At the DFT-r2SCAN level, orthorhombic SiS2 (Ibam) shows a bulk elastic modulus of 11 GPa.

At the DFT-r2SCAN level, Ca4Ga7AlO16 (Pm) shows an atomic volume of 10.2 Å3/atom.

At the DFT-r2SCAN level, the (110) chalcopyrite BeSiAs2 surface (I-42d, #122) shows an E_vac − E_VBM of 5.45 eV.

At the DFT-HSE06 level, Ag1 S1 Sb1 (Pnma, #62) shows a calculated min. direct gap of 0.86 eV.

At the DFT-r2SCAN level, LaNbMoAl4 (I-4m2) shows a total magnetic moment per atom of 0.00 μB per atom.

At the DFT-r2SCAN level, Cs1 Ni1 O9 V3 (P-6c2, #188) shows a ρ of 3.56 g/cc, a decomposition energy (negative if stable) of 2 meV atom⁻¹ and a cohesive energy E_c of 5.58 eV atom⁻¹.

According to r²SCAN+rVV10, Cs1 In4 Sb5 (Pm, #6) has a total magnetic moment per atom of 0.00 μB per atom.

According to DFT-r2SCAN, pyrochlore indium digermanate has an atomic volume of 10.5 Å3/atom. In the lab, In2Ge2O7 (C2/m) shows a volume of 12.73 Å³/atom (300 K, diffraction).

According to DFT-r2SCAN, C3 Hf2 Mo1 (C2/m, #12) has a modulus of rigidity (G) of 181 GPa and an elastic modulus of 446 GPa.

According to r²SCAN+rVV10, Cl6 Hf1 Zr2 (Cm, #8) has a ΔH_f of -1.99 eV atom⁻¹.

At the DFT-r2SCAN level, Cl4 Cs1 Pd4 Se2 (P-42m, #111) shows a ρ of 4.90 g/cc, a decomposition energy (negative if stable) of 16 meV atom⁻¹, a cohesive energy E_c of 3.33 eV atom⁻¹ and an electronic DOS g(E_F) of 0.21 per eV per atom.

At the DFT-r2SCAN level, Ag1 Ir1 Nd2 (P21/m, #11) shows a ΔH_f of -0.57 eV atom⁻¹.

According to RPBE, the (100) Mn3 N4 Sc1 surface (I4/mmm, #139) (slab: large) has a RPBE adsorption energy of H of -0.12 eV.

At the DFT-r2SCAN level, O6 Pb2 Tc1 Zr1 (P21/c, #14) shows an atomic volume of 13.4 Å3/atom.

According to DFT-r2SCAN, Bi4MgO9 (P2/c) has a ΔH_f of -1.30 eV atom⁻¹.

At the DFT-HSE06 level, lead tungsten oxide (PbWO4) (P213, #198) shows a calculated band gap of 5.79 eV. Experimentally, PbWO4 (scheelite, I41/a) has a band gap of 3.9 eV.

According to DFT-PBEsol, Hf2 Sb1 (I4/mmm, #139) has a ΔH_f of -0.47 eV atom⁻¹.

According to RPBE, the (110) half-Heusler TiIrAs surface has a RPBE adsorption energy of H of -0.42 eV.

According to RPBE, the (210) Al1 Ga1 Mg1 surface (Pnma, #62) (slab: large) has a RPBE adsorption energy of Cl of -1.17 eV, an adsorption energy of OH calculated with the RPBE functional of -0.99 eV and a RPBE adsorption energy of Cl relative to that of OH of -0.18 eV.

At the DFT-r2SCAN level, Ruddlesden–Popper NaLaTiO4 shows a total magnetic moment per atom of 0.00 μB per atom.

According to DFT-r2SCAN, Ge1 Pt6 Rh1 (I-42m, #121) has a ρ of 18.56 g/cc, a cohesive energy E_c of 5.55 eV atom⁻¹ and an electronic DOS g(E_F) of 1.069 per eV per atom.

At the the study of a defect (r²SCAN, against HSE06's band edges) level, N on O's site in TlB3O5 (P212121) shows an energy of formation of the defect with the Fermi energy at the gap centre, in the growth limit that favours it of 2.20 eV.

At the DD-r²SCANH with spin-orbit coupling level, S1 Se2 Zn3 (Cc, #9) shows a calculated band gap of 3.09 eV.

According to DFT-r2SCAN, the (110) Ga2 Ge1 S1 surface (I-42d, #122) has an E_vac − E_VBM of 5.13 eV.

At the PBE0 level, Lu3 O6 Y1 (R-3, #148) shows a calculated band gap of 6.18 eV.

According to DFT-r2SCAN, Ru3 Th1 (R-3m, #166) has an average surface energy of the equilibrium crystal shape of 1.98 J/m2, a Wulff area ratio A_{hkl}/A_total for the dominant form of 18 %, a flatness of the equilibrium crystal habit of 1.05, a particle elongation (Gibbs–Wulff construction) of 1, an equilibrium crystal shape (ECS) sphericity Ψ of 0.97 and an E_form (5 nm NP) of 0.089 eV atom⁻¹.

According to r²SCAN+rVV10, the (110) Cu2 Mg1 Sn1 Te4 surface (I-42m, #121) (remark: may be polar) has a surface energy γ of 0.53 J/m2.

At the optB86b-vdW level, RhBi2 (P-1) shows a total magnetic moment per atom of 0.00 μB per atom.

According to DFT-r2SCAN, Mn1 Si4 Y2 (Amm2, #38) has a ΔH_f of -0.55 eV atom⁻¹.

At the DFT-r2SCAN level, Al39 Hf2 Ti19 (Pmmm, #47) shows a modulus of rigidity (G) of 87 GPa and an elastic modulus of 210 GPa.

At the DFT-r2SCAN level, Ca6 Hg1 Sn2 Te9 (P-31m, #162) shows an atomic volume of 32.3 Å3/atom.

At the r²SCAN+rVV10 level, Ca2MgTe3 (Cmc21) shows a bulk elastic modulus of 44 GPa.